Computed values

According to SCAN, chiolite Na₅Al₃F₁₄ has a V/N of 11.2 Å3/atom. Experimentally, Na5Al3F14 (P4/mnc) has a volume of 11.63 Å³/atom (diffraction).

At the r2SCAN0 level, monoclinic chromium(II) sulfide shows a V/N of 17.6 Å3/atom. Experimentally, CrS (P63/mmc) has a volume of 14.81 Å³/atom (diffraction).

According to MS2, Bi2Mo2O9 (space group P21/c) has a V/N of 14.7 Å3/atom. In experiments on it, the volume is 14.81 Å³/atom (diffraction).

At the PBE+D3 level, Y₅Si₃ (space group P6₃/mcm) shows a V/N of 23.8 Å3/atom.

According to LAK, wurtzite ZnO (space group P63mc) has a V/N of 12.2 Å3/atom. In the lab, ZnO (P63mc) shows a volume of 11.90 Å³/atom (293 K, diffraction).

At the LAK level, NaB₁₅ (space group Imma) shows a V/N of 8.0 Å3/atom. In experiments on it, the volume is 7.92 Å³/atom (diffraction).

At the vdW-DF2 level, lithium metagermanate (space group Cmc2₁) shows a V/N of 11.3 Å3/atom. When Li2GeO3 (Cmc21) is measured, the volume is 10.66 Å³/atom (diffraction).

At the BLYP level, orthorhombic silicon diselenide (remark: it relaxed far from the starting structure) shows a V/N of 105.5 Å3/atom. In experiments on it, the volume is 28.28 Å³/atom (diffraction).

At the revPBE level, chromium(III) sulfate (space group R-3) shows a V/N of 13.3 Å3/atom. In experiments on Cr2(SO4)3 (R-3), the volume is 12.30 Å³/atom (diffraction).

According to DFT-r2SCAN, rhenium(VII) oxide (space group P2₁2₁2₁) has a V/N of 14.7 Å3/atom. In the lab, it shows a volume of 14.38 Å³/atom (diffraction).

At the DFT (LDA) level, palladium silicide (space group P-62m) shows a V/N of 13.6 Å3/atom. Experiment gives Pd2Si (P-62m) a volume of 13.94 Å³/atom (diffraction).

At the revPBE+D3 level, stannite copper zinc germanium selenide shows a V/N of 21.3 Å3/atom. Experiment gives it a volume of 21.73 Å³/atom (diffraction).

According to DFT-PBEsol, perovskite barium zirconium sulfide (space group Pnma) has a V/N of 24.3 Å3/atom.

According to DFT-PBE, CsIO3 (space group R3m) has a V/N of 22.2 Å3/atom. As measured, CsIO3 (R3m) has a volume of 20.37 Å³/atom (296 K, diffraction).

According to DFT-HSE06, Cr7C3 (space group Pnma) has a V/N of 11.0 Å3/atom. When it is measured, the volume is 9.63 Å³/atom (diffraction).

At the vdW-DF-cx level, rocksalt rubidium bromide shows a V/N of 40.9 Å3/atom. As measured, RbBr (Fm-3m) has a volume of 40.65 Å³/atom (diffraction).

According to DFT-r2SCAN, tungsten oxytetrachloride (space group I4) has a V/N of 25.2 Å3/atom. When WOCl4 (I4) is measured, the volume is 23.94 Å³/atom (diffraction).

According to r2SCAN0, CaSi₂B₂O₈ (space group Pnma) has a V/N of 10.3 Å3/atom. Experimentally, it has a volume of 10.46 Å³/atom (diffraction).

At the BEEF-vdW level, TlAsS2 (space group P21/c) shows a V/N of 30.6 Å3/atom. Experimentally, it has a volume of 25.76 Å³/atom (diffraction).

At the PBE+U level, layered LiCoO2 (space group R-3m) shows a V/N of 8.2 Å3/atom. In experiments on it, the volume is 8.06 Å³/atom (diffraction).

According to DFT-PBE, delafossite copper gallium oxide has a V/N of 11.4 Å3/atom. Experiment gives CuGaO2 (R-3m) a volume of 11.32 Å³/atom (diffraction).

At the PBE0 level, HgTe (space group F-43m) shows a V/N of 35.2 Å3/atom. Experiment gives HgTe (F-43m) a volume of 33.85 Å³/atom (diffraction).

According to r2SCAN0, AgAsSe₂ (space group R-3m) has a V/N of 21.4 Å3/atom. As measured, it has a volume of 22.54 Å³/atom (diffraction).

At the B3LYP level, zinc phosphorus trisulfide (space group C2/m) (remark: it relaxed far from the starting structure) shows a V/N of 34.9 Å3/atom.